Simulation summary

When TlAcS₂ in R-3m, no. 166 is calculated with r2SCAN+rVV10, the ΔHf is -1.73 eV atom⁻¹. We ran r²SCAN on the (201) surface of Hf6N in Pmma and found that its surface energy per unit area is 2.10 J/m2. When Na₆LiAl₃Ge₂O₁₂ in Pc, no. 7 is calculated with r²SCAN, the modulus of rigidity is 36 GPa and the Young's modulus E is 93 GPa. When LuTi₂N₂ in Immm, no. 71 is calculated with r²SCAN, the volumetric mass density is 7.57 g/cm3, the energy relative to the most stable decomposition products is 59 meV/atom, the cohesive energy Ec is 6.30 eV atom⁻¹ and the density of states at the Fermi level is 0.49 per eV per atom. We ran r²SCAN on Sr₂RuH₆ in Fm-3m, no. 225 and found that its ΔHf is -0.70 eV atom⁻¹. We ran r2SCAN+rVV10 on EuICl in Pmmn, no. 59 and found that its ΔHf is -2.22 eV atom⁻¹. We ran r2SCANh on PbLa7GaAl7O24 in P1 and found that its computed energy band gap is 1.79 eV. We ran r²SCAN on NaBeN in P6₃/mmc, no. 194 and found that its ΔHf is -0.67 eV atom⁻¹. We ran the study of adsorption in BEEF-vdW (on RPBE's structures) on PtSi₂ (111) in Fm-3m, no. 225 (slab: large) and found that its BEEF-vdW ensemble uncertainty in the H adsorption energy is 0.14 eV, its BEEF-vdW ensemble standard deviation of the CO adsorption energy is 0.13 eV and its BEEF-vdW ensemble uncertainty in the adsorption energy difference between H and CO is 0.08 eV. When WMoSe2S2 (alloy, P63/mmc) is measured, the optical gap is 1.74 eV (nanostructure, UV-Vis absorbance). When WMoSe2S2 in P-6m2 is calculated with HSE06, the computed direct band gap is 1.45 eV and the computed band-gap energy (incl. SOC) is 1.21 eV. In the lab, SnB4O7 (Pmn21) shows a density of 4.44 g/cm³ (β, calculated from X-ray cell). When SnB4O7 in Pmn21 is calculated with r²SCAN, the volumetric mass density is 4.44 g/cm3, the energy relative to the most stable decomposition products is -1 meV/atom and the cohesive energy Ec is 6.36 eV atom⁻¹. When Co₂Ni₂Ge in R-3m, no. 166 is calculated with r²SCAN, the magnetic moment is 0.00 Bohr magnetons per atom.